How well do first-principles methods describe Y3Si2O8Cl (Pnma)?

Volume
- calculated, DFT (r2SCAN): 13.43 Å³/atom
- experiment: 13.45 Å³/atom (diffraction)